Calculated properties

crystal  space group  case  method  atomic volume [A^3/atom]  expt.
Sn2CGe  P-4m2  -  optB88-vdW  23.1  -
rock-salt NaF  Fm-3m, #225  -  PET-OMat-S+D3(BJ) (machine-learned potential)  12.3  volume 12.44 Å³/atom (303 K, diffraction)
ilmenite-type ZnGeO3  -  -  DFT-PBE  10.3  -
HfZrTi2Si4  Pm  +3% uniaxial strain along [010]  PET-OMAD-S (machine-learned potential)  16.1  -